Computed values

Q: What does PBE give for CrRh6B3 (space group No. 8)?
A: The highest spin moment of any atom is 2.030 μB.

Q: What does rigid-ion Morse (force field) give for Cu2ScAlO4 (space group No. 187)?
A: The V/N is 11.3 A^3/atom.

Q: What does optB88-vdW give for TaSnS2Se2 (space group No. 187)?
A: The DOS near EF (about ±0.2 eV) is 0.451 states/eV per atom.

Q: What does PET-OMat-S (machine-learned potential) give for rock-salt CrN (space group No. 225) (remark: not the ground state)?
A: The bulk modulus B0 is 200 GPa.
As measured, it has a bulk modulus of 257 GPa (powder, 300 K, synchrotron X-ray diffraction in a large-volume press).

Task: estimate the PET-OMAD-S (machine-learned potential) result for ordered Sn0.125Si0.875 (space group No. 8) (+4.5% strain applied along the [100] axis).
Answer: E(ε) − E(0) 15.48 meV atom⁻¹ and uniaxial stress σ (positive in tension) 5.118 GPa

Task: estimate the r2SCAN result for In3AlB2N6 (space group Amm2) (remark: doubtful).
Answer: DOS near EF (about ±0.4 eV) 0.376 states/eV per atom

Task: estimate the PBE+U result for BaNiGaF7 (space group C2/c).
Answer: formation energy -3.13 eV/atom

Task: estimate the PBEsol result for Mg3Sb2 (space group No. 164).
Answer: lowest ω_opt(Γ) (< 0 if imaginary) 75.15 cm-1

Q: What does PBE give for PtNi3SiGe3 (space group No. 6) (-0.8% strain applied along the [001] axis)?
A: The V/N is 14.1 A^3/atom.

Task: estimate the SCAN result for CoAuCu2Sn4 (space group No. 10) (remark: doubtful: it includes the strain energy of another functional's geometry).
Answer: formation energy -0.06 eV/atom

Q: What does MACE-MPA-0 (machine-learned potential) give for t-HfO2 (-3% equibiaxial strain in (001))?
A: The E(ε) − E(0) is 38.83 meV atom⁻¹ and the avg. in-plane stress (+ = tension) is -19.24 GPa.

Task: estimate the r2SCAN+D3(BJ) result for GeHfO4 (space group P63mc) (remark: without LO-TO splitting).
Answer: highest-frequency Γ mode without LO–TO splitting 1038 cm-1